Computed values

compound, space group, system, method, result, expt.
cobalt copper cadmium nitride (Co3Cu3Cd2N2), No. 115, +1.6% (001) biaxial strain, GGA-PBEsol, cell volume per atom 12 Å³ per atom, -
TiMo2TaSe8, Pmm2, on the lattice of TiMo2TaS8, rVV10, theoretical bandgap 0.0 eV, -
ordered Ga0.75Al0.25As0.25Sb0.75, No. 160, -, GGA-PBEsol, a-axis lattice constant 4.251 Å; length of lattice vector c 41.58 Å; ρ 5.178 g/cm^3; average nearest-neighbor distance ⟨dNN⟩ 2.573 Å; minimum first-shell distance around Ga 2.468 Å; distance from gallium to the furthest atom in its first coordination sphere 2.638 Å, -
Ba-Sn compound BaSn, No. 63, -, GGA-PBEsol, ρ 5.538 g/cm^3; average nearest-neighbor distance ⟨dNN⟩ 3.277 Å; a-axis lattice constant 5.280 Å; b-axis lattice constant 12.54 Å; length of lattice vector c 4.637 Å; average distance from the Sn site to its 2 nearest neighbors 2.952 Å, "a = 5.31, b = 12.485, c = 4.65 Å (diffraction, on the paper's own axes)"